First-principles data

At the PET-MAD-S 1.6 (machine-learned potential) level, C11b moly disilicide (-2.4% uniaxial strain along [001]) shows a lowest ω_opt(Γ) (< 0 if imaginary) of 275.2 cm^-1. According to r2SCAN, Cd2SSe (Cm) has a Cd-site bond length averaged over the 4 nearest neighbours of 2.604 angstrom. According to HSE06, CaSO4 (anhydrous calcium sulfate) (F-43m, #216) (+2% uniaxial strain along [111]) has a calculated minimum direct energy gap of 6.532 eV. According to GW (G0W0 from PBE), Ag2LiCl2Br (P3m1) (+3% biaxial strain in the (0001) plane) has a calculated bandgap of 3.3 eV. At the PBEsol level, ordered In0.5Ga0.5N (P3m1, #156) (+1.5% shear strain between [11-20] and [1-100]) (remark: doubtful: the gap is so narrow that the bands may be crossed or inverted) shows a calculated minimum direct energy gap of 0.134 eV. In experiments on In0.5Ga0.5N (alloy, wurtzite, P63mc), the band gap is 1.75 eV (film, 295 K, optical absorption). According to PBE, WMo6C7 (Cm) (-2% biaxial strain in the (100) plane) (remark: doubtful) has a strain-induced change in total energy of 21.00 meV per atom. At the SevenNet-0 (machine-learned potential) level, ordered ScIn0.5Ga0.5Se3 (R3, #146) (-2% biaxial strain in the (0001) plane) shows an atomic volume of 24 A^3/atom. At the PET-OMat-S (machine-learned potential) level, TiPt2NiSi4 (Pm, #6) shows an atomic volume of 15 A^3/atom. According to PET-OMat-S (machine-learned potential), GeS (R3m) has a C44 of 34.69 GPa, a polycrystalline Poisson's ratio ν (Hill average) of 0.247, an isotropic aggregate V_P of 4.067 km s⁻¹, a transverse acoustic velocity v_T in polycrystalline form of 2.356 km s⁻¹ and an elastic-constant Debye temperature T_D of 281.6 K. At the rigid-ion Morse (force field) level, ScAl3O6 (R32, #155) (R32 order with 38% unlike pairs) shows an atomic volume of 9 A^3/atom. At the PBEsol level, an isolated sheet of ZrSSe shows an average distance from each atom to its closest neighbor of 2.583 angstrom, a distance between the outermost atomic planes of 3.253 angstrom, a lattice parameter a of 3.688 angstrom, a cell length b of 19.14 angstrom and a Zr-site bond length averaged over the 6 nearest neighbours of 2.613 angstrom. At the r2SCAN level, BiGaO2Te (I4mm, #107) (on the lattice of BiInO2Te) shows a calculated bandgap of 0.0 eV. At the GW (G0W0 from PBE) level, wurtzite GaN (P63mc) (+0.75% biaxial strain in the (0001) plane) shows a calculated minimum direct energy gap of 3.017 eV. In experiments on unstrained GaN (2H, P63mc), the band gap is 3.44 eV (direct). According to LDA, InGa2PAs2 (P3m1, #156) has a bulk modulus B_0 of 71 GPa. At the PBE level, Mg2Fe21Ge6 (Fm-3m, #225) shows an enthalpy of formation of 0.2 eV atom⁻¹. According to PBE, CoIn3 (P4_2/mnm, #136) has an enthalpy of formation of 0.0 eV atom⁻¹. According to PBE, In2Hf2O7 (C2/m, #12) (+0.75% shear strain between [010] and [100]) has a calculated minimum direct energy gap of 2.593 eV. At the PBE level, TiHfCN (R3m, #160) (+2.4% uniaxial strain along [0001]) shows an average transverse strain of -0.487 %. At the PBEsol level, EuZnSi (Immm) (-1.6% biaxial strain in the (100) plane) shows a lattice parameter a of 4.211 angstrom, a cell length b of 7.169 angstrom, a unit cell dimension c of 7.973 angstrom, a mass density of 6.772 g/cm3, an average distance from each atom to its closest neighbor of 2.621 angstrom and a minimum distance from Eu to its nearest neighbors of 3.099 angstrom. At the revTPSS level, NbW2Mo3C6 (P3m1, #156) (+4.5% uniaxial strain along [11-20]) shows a calculated bandgap of 0.0 eV. According to PBE+D3(BJ), TaSn2S4Se2 (P3m1, #156) has an enthalpy of formation of -0.6 eV atom⁻¹. According to r2SCAN, Na2FeS2O8 (C2/c, #15) has a net magnetization of 0.0 Bohr magnetons per atom. At the PBE level, cubic perovskite lead metastannate shows a calculated minimum direct energy gap of 2.065 eV. Measurements on PbSnO3 (Fd-3m) find a band gap of 2.8 eV (powder, UV-vis diffuse reflectance). At the LDA level, ZrMoN2 (P4/mmm) (on the lattice of ZrTiN2) shows a density of states N(E) averaged over approximately E_F ± 0.2 eV of 0.614 states/eV per atom and an average Fermi velocity of 5.374 10⁵ m/s. At the PET-OMat-S (machine-learned potential) level, C (carbon) (R-3, #148) shows a C44 of 451.6 GPa, a polycrystalline Poisson's ratio ν (Hill average) of 0.037, a Vickers hardness (empirical model) of 71.21 GPa, an isotropic aggregate V_P of 16.70 km s⁻¹, a transverse acoustic velocity v_T in polycrystalline form of 11.58 km s⁻¹ and an elastic-constant Debye temperature T_D of 2102 K. In the lab, C (diamond, Fd-3m) shows a Poisson's ratio of 0.068 (isotropic-solid value), a Knoop hardness of 7000 kgf/mm², or 68.65 GPa (natural), a longitudinal speed of sound of 18.1 km/s (298 K), a transverse speed of sound of 12.8 km/s and a Debye temperature of 1860 K (approximate value). According to PET-MAD-S 1.6 (machine-learned potential), Ta3WMo4N4 (P4mm) has an isotropic shear modulus μ (Hill approximation) of 141.6 GPa, an isotropic Young's modulus in the Voigt–Reuss–Hill (VRH) scheme of 358.8 GPa, a C11 of 437.8 GPa, a C12 of 219.5 GPa, a C13 of 140.4 GPa and a C33 of 436.5 GPa. According to PBEsol+D3(BJ), Na2HCl (R-3m, #166) (+0.5% biaxial strain in the (10-10) plane) has a strain-induced change in total energy of 0.139 meV per atom and a direction-averaged in-plane stress σ_ip (positive for tension) of 0.247 GPa. At the MACE-MPA-0 (machine-learned potential) level, B1 yttrium(III) nitride (remark: without LO-TO splitting) shows a top zone-centre optical mode of 198 cm^-1. According to PBEsol, GeSi2 (P3m1, #156) has an atomic volume of 21 A^3/atom. According to PBE, Ta4WCN4 (P3m1, #156) has a density of states N(E) averaged over approximately E_F ± 0.2 eV of 0.212 states/eV per atom. At the PBE level, ordered LiFeP0.5As0.5 (P4mm, #99) (-2.25% uniaxial strain along [001]) shows a density of states N(E) averaged over approximately E_F ± 0.2 eV of 0.558 states/eV per atom. According to PBE+D3(BJ), orthorhombic barium dichloride (Pnma, #62) has an atomic volume of 29 A^3/atom. Experimentally, it has a volume of 29.24 Å³/atom (diffraction).